Computed values

Q: What does DFT (PBEsol) give for the (010) face of BaIn₂Ga (Amm2, No. 38) (7.6 Å slab)?
A: The work function is 3.5 eV.

Task: estimate the DFT (r2SCAN) result for neutral interstitial oxygen in Sr₂BiNbO₆ (R3, No. 146) (supercell of 30 atoms) (remark: doubtful: two programs disagree under PBEsol).
Answer: computed width of the largest electronic gap close to E_F 1.317 eV

Q: What does PET-OMat-S+D3(BJ) (machine-learned potential) give for Al₂CS (I4̄2d, No. 122)?
A: The minimum optical phonon frequency ω_min at the Γ point (imaginary modes negative) is 183.7 cm-1.

Q: What does DFT (r2SCAN) give for the (110) surface of MgYHgTl (F-43m) (7.6 Å film)?
A: The work function is 3.9 eV.

Q: What does r2SCAN+D3(BJ)-ATM give for the (11-20) surface of K4BeP2 (R-3m) (8.3 Å film)?
A: The computed E_gap is 0.6 eV.

Task: estimate the DFT (PBEsol) result for neutral interstitial boron in Ta₄Nb₂C₃ (P3m1, No. 156) (supercell of 36 atoms).
Answer: electronic density of states near the Fermi level (within about 0.4 eV) 0.344 states/eV per atom

Q: What does DFT (PBEsol) give for In substituting for Sn in YScPd4Sn2 (R-3m) (1 in 8)?
A: The electronic density of states near the Fermi level (within about 0.4 eV) is 0.491 states/eV per atom.

Q: What does optB86b-vdW give for the (110) face of Ru₂NiAl₂ (I4mm, No. 107) (4.2 Å slab)?
A: The work function is 4.9 eV.

Task: estimate the DFT (r2SCAN) result for Hf substituting for Au in A15 Ta3Au (Pm-3n) (1 in 8).
Answer: electronic density of states near the Fermi level (within about 0.4 eV) 0.993 states/eV per atom

Q: What does DFT (PBEsol) give for the (11-20) surface of MnFeCoNi (P3m1) (4.9 Å film)?
A: The computed E_gap is 0.0 eV.

Q: What does LDA (VWN) give for Ti₂NbWCu₂ (P4mm, No. 99)?
A: The electronic density of states near the Fermi level (within about 0.4 eV) is 0.768 states/eV per atom.

Task: estimate the OFR2 result for a vanadium atom occupying a tantalum lattice site in TaNb₂Rh₃ (P4/mmm, No. 123) (substitution level 1/4).
Answer: electronic density of states near the Fermi level (within about 0.4 eV) 0.849 states/eV per atom

Q: What does GW (G0W0 from r2SCAN) give for the (110) surface of SnSe (I4/m) (12.1 Å film)?
A: The computed E_gap is 2.4 eV.
When bulk SnSe (orthorhombic GeS type, Pnma) is measured, the band gap is 0.9 eV.

Task: estimate the SCAN+rVV10 result for Au substituting for Cu (site 5 of 5) in Pt4NiCu11 (Fmmm) (1 in 22) (remark: doubtful: it includes the strain energy of another functional's geometry).
Answer: energy of substitution 0.3 eV

Q: What does hybrid DFT (HSE06) give for Ca₃SnGe₅P₆ (Cm, No. 8) (remark: doubtful: it includes the strain energy of another functional's geometry)?
A: The ΔE_f is -0.4 eV/atom.

Task: estimate the PET-OMAD-S (machine-learned potential) result for Zn₂Al₃ (P3̄m1, No. 164).
Answer: incompressibility 79 GPa

Task: estimate the DFT (r2SCAN) result for Rh substituting for In in PdIn (Pm-3m) (25% Rh).
Answer: electronic density of states near the Fermi level (within about 0.4 eV) 0.616 states/eV per atom

Task: estimate the DFT (r2SCAN) result for a neutral platinum-on-europium antisite in EuPtSi (P2₁3, No. 198) (supercell of 24 atoms).
Answer: electronic density of states near the Fermi level (within about 0.4 eV) 2.121 states/eV per atom, spin polarization near the Fermi level 85.64 %, M_tot per cell 48.16 μ_B and largest local magnetic moment (spin contribution) 6.838 μ_B

Task: estimate the hybrid DFT (HSE06) result for the (112̄0) face of SnGe₃Se₃Te (R3m, No. 160) (10.1 Å slab).
Answer: computed E_gap 1.0 eV

Task: estimate the DFT (r2SCAN) result for the (010) face of MnFe₃Co (Cmmm, No. 65) (9.9 Å slab) (remark: doubtful).
Answer: work function 4.9 eV

Q: What does DFT (PBEsol) give for the (112̄0) face of CaRu₂O₆ (P3̄1m, No. 162) (5.2 Å slab)?
A: The E_vac − E_VBM is 4.7 eV.

Task: estimate the rMS-RPBEl result for Cd₂SSe (Pmmn, No. 59).
Answer: electronic density of states near the Fermi level (within about 0.2 eV) 0.120 states/eV per atom

Task: estimate the TASK result for Al₈SiCN₄S₂ (Amm2, No. 38).
Answer: electronic density of states near the Fermi level (within about 0.4 eV) 0.072 states/eV per atom

Q: What does HSE06+D3(BJ) give for WMoS₂Te₂ (Pm, No. 6)?
A: The computed E_g^dir is 1.756 eV and the median of the optical transition energies is 4.361 eV.

Q: What does BLYP give for Ti₆W₃Co₂Ni (Cmmm, No. 65) (remark: doubtful: it includes the strain energy of another functional's geometry)?
A: The mixing enthalpy with respect to P4/mmm Ti₂WCo and P4/mmm Ti₂WNi is 6.346 meV/atom.

Q: What does DFT (PBEsol) give for the (001) face of Y₃Ge₂Si₂ (C2/m, No. 12) (6.7 Å slab)?
A: The γ_surf is 1.1 J/m².

Task: estimate the HISS result for Pd₃NiZn₂ (Cmmm, No. 65).
Answer: computed E_gap 0.0 eV

Task: estimate the MS0 result for Cs2Ca2H2ClF3 (Fmmm).
Answer: ΔE_f -2.3 eV/atom

Q: What does rev-vdW-DF2 give for the (100) face of Rh₂Sb (Pnma, No. 62) (8.5 Å slab)?
A: The computed E_gap is 0.0 eV.

Q: What does DFT (PBEsol) give for the (101̄0) face of Nb₃CN₂ (P6̄2m, No. 189) (8.9 Å slab)?
A: The work function is 4.0 eV.

Task: estimate the SevenNet-0 (machine-learned potential) result for Rh₄CuAl₅ (P4/mmm, No. 123).
Answer: minimum optical phonon frequency ω_min at the Γ point (imaginary modes negative) 53.02 cm-1

Q: What does hybrid DFT (HSE06) give for Zr₆FeGa₂ (P6̄2m, No. 189)?
A: The electronic density of states near the Fermi level (within about 0.4 eV) is 0.824 states/eV per atom.